{"formula": "PtRhCo2", "sg": "#166", "xc": "DFT (r2SCAN)", "D(E) averaged from about 0.2 eV below to about 0.2 eV above EF [states/eV per atom]": 1.031, "Fermi velocity averaged over the Fermi surface [10⁵ m/s]": 3.667, "spin polarisation in the vicinity of the Fermi level [%]": -67.97, "maximum site-projected spin moment [Bohr magnetons]": 2.075}
{"formula": "Li4NiTeO6", "sg": "C2", "xc": "DFT (r2SCAN)", "net spin moment [μB per atom]": 0.17}
{"formula": "HfCd", "sg": "#129", "case": "in the TiCd lattice", "xc": "DFT (PBE)", "mean nearest-neighbor separation [Å]": 2.906, "average distance from the Hf site to its 12 nearest neighbors [Å]": 3.007}
{"formula": "TiPtSi", "sg": "#62", "case": "in the ZrPtSi lattice", "xc": "PET-MAD-S 1.6 (machine-learned potential)", "G_Hill [GPa]": 58.66, "Young's modulus (Voigt–Reuss–Hill average) [GPa]": 153.2}
{"formula": "HfTiV2O8", "sg": "#44", "xc": "LAK", "D(E) averaged from about 0.4 eV below to about 0.4 eV above EF [states/eV per atom]": 0.299, "spin polarisation in the vicinity of the Fermi level [%]": 99.98, "maximum site-projected spin moment [Bohr magnetons]": 1.090}
{"formula": "NaInCl4", "sg": "R-3m", "xc": "PET-MAD-S 1.6 (machine-learned potential)", "remark": "without LO-TO splitting", "maximum zone-center phonon frequency (no LO-TO splitting) [1/cm]": 323}
{"formula": "TiMoN2", "sg": "#194", "xc": "DFT (PBEsol)", "D(E) averaged from about 0.4 eV below to about 0.4 eV above EF [states/eV per atom]": 0.541}
{"formula": "VPtSe4", "sg": "#10", "xc": "PBE+D3(BJ)", "average volume per atom [Å³/atom]": 20.0}
{"formula": "InGaAlP3", "sg": "#156", "xc": "PET-OMAD-S (machine-learned potential)", "G_Hill [GPa]": 36.41, "Young's modulus (Voigt–Reuss–Hill average) [GPa]": 93.84, "elastic stiffness coefficient c11 [GPa]": 129.2, "elastic stiffness coefficient c12 [GPa]": 49.20, "elastic stiffness coefficient c13 [GPa]": 41.42, "elastic stiffness coefficient c33 [GPa]": 143.6}
{"formula": "HfTiSe2Te2", "case": "2D slab, uniaxial strain of +1% parallel to the shortest primitive vector", "xc": "DFT (PBE)", "in-plane transverse strain [%]": -0.211}
{"formula": "tetragonal zinc fluoride", "xc": "SevenNet-0 (machine-learned potential)", "average volume per atom [Å³/atom]": 12.2, "observed": "volume = 11.56 Å³/atom (diffraction)"}
{"formula": "HS", "sg": "P41212", "xc": "r²SCAN+D3(BJ)", "remark": "doubtful", "mh* (harmonic average over directions) [mₑ]": 3.720, "Poisson's ratio (Voigt–Reuss–Hill average)": 0.302}